DFT results

* triclinic CuWO4 (P-1), (010) plane strained biaxially by -1.5%: PBE highest spin moment of any atom 0.611 μB, E(ε) − E(0) 3.216 meV atom⁻¹, direction-averaged in-plane stress σip (positive for tension) -2.644 GPa [lab value: unstrained CuWO4 (triclinic cuproscheelite, P-1): ordered moment = 0.67 μB (for Cu)]
* ilmenite-type MnSnO3: r²SCAN (remark: not the ground state) highest spin moment of any atom 4.529 μB
* trigonal K2Ni4O7 (P-31m): PBE+U highest spin moment of any atom 1.980 μB
* orthorhombic ZrCo6Tl6 (Immm): PBE highest spin moment of any atom 1.500 μB
* hexagonal InMnO3 (P63/mmc), AFM, alternating (0001) planes: HSE03 highest spin moment of any atom 3.308 μB [lab value: InMnO3 (hexagonal manganite, P63cm): ordered moment = 3.25 μB (for Mn, 1.5 K, neutron powder diffraction)]
* Cu2MnF4 (P4122): PBE+U highest spin moment of any atom 4.660 μB
* H2NiO2 (P-3m1), +1.5% biaxial strain in the (0001) plane, other dimensions held: rev-vdW-DF2 highest spin moment of any atom 1.590 μB, E(ε) − E(0) 1.994 meV atom⁻¹, direction-averaged in-plane stress σip (positive for tension) 3.445 GPa [lab value: unstrained H2NiO2 (beta, brucite type, P-3m1): ordered moment = 2 μB (powder, for Ni, neutron diffraction)]
* rhombohedral Mg3Co3B4O12 (R3): PBE+U highest spin moment of any atom 2.720 μB
* KTlCr2F6 (Fm-3m): r²SCAN highest spin moment of any atom 3.571 μB
* rhombohedral YBiCr2O6 (R3): r²SCAN highest spin moment of any atom 2.902 μB
* tetragonal KMnSb (P4/nmm): LDA highest spin moment of any atom 3.520 μB [lab value: ordered moment = 4 μB (for Mn, 11 K, neutron powder diffraction)]
* NiO (R-3m): PBE+U highest spin moment of any atom 1.707 μB [lab value: ordered moment = 1.8 μB (NaCl type, rhombohedrally distorted, for Ni)]
* CaRhCrO4 (P212121): r²SCAN highest spin moment of any atom 2.030 μB
* CaFe2S4 (I41/amd), at 9 GPa: r²SCAN highest spin moment of any atom 1.126 μB
* trigonal NaCoAlF6 (P321): PBE+U highest spin moment of any atom 2.820 μB
* monoclinic Mg2FeNbO6 (P21/m): PBE+U highest spin moment of any atom 4.290 μB
* orthorhombic CdCoF4 (Cmmm), ferromagnetically ordered: revPBE+U highest spin moment of any atom 2.684 μB
* pyrophanite (MnTiO3) (R-3), -4.5% biaxial strain in the (0001) plane: AM05 highest spin moment of any atom 4.105 μB [lab value: unstrained MnTiO3 (R-3): ordered moment = 4.529 μB (for Mn, 5 K, neutron powder diffraction)]
* cubic V6Rh7Ga16 (Fm-3m): PBE highest spin moment of any atom 1.830 μB
* CdMnS2 (R3m): WC (remark: not the ground state) highest spin moment of any atom 4.184 μB
* AgZnFeF6 (P321): PBE+U highest spin moment of any atom 4.420 μB
* Rb2Ni2Ge2O7 (P-31m): PBE+U highest spin moment of any atom 1.800 μB
* CsFeS2 (Immm), +3% biaxial strain in the (001) plane, other dimensions held: PBE highest spin moment of any atom 2.905 μB, E(ε) − E(0) 7.940 meV atom⁻¹, direction-averaged in-plane stress σip (positive for tension) 1.232 GPa
* monoclinic Ba2CoIn2O6 (Cm): r²SCAN highest spin moment of any atom 2.460 μB
* cubic EuBaHfTiO6 (F-43m): LAK highest spin moment of any atom 6.447 μB
* tetragonal Sr2TiRuO6 (P4/mmm), external pressure of 6 GPa: HSE06 (remark: doubtful) highest spin moment of any atom 1.117 μB
* Na3AgMnO3 (Cc): PBE+U highest spin moment of any atom 4.440 μB
* monoclinic V3AgO6 (P2): r²SCAN highest spin moment of any atom 1.660 μB
* rhombohedral BiFeO3 (R3c), +3% uniaxial strain along [0001]: LDA+U (remark: not the ground state) highest spin moment of any atom 4.115 μB [lab value: unstrained BiFeO3 (R3c): ordered moment = 3.8 μB (for Fe, approximate)]
* La3CrO6 (Cmc21): PBE+U highest spin moment of any atom 2.850 μB
* orthorhombic ZnMn2O4 (Imma): LDA highest spin moment of any atom 4.476 μB
* hexagonal Lu2Fe3Co4B3 (P6/mmm): PBE highest spin moment of any atom 1.920 μB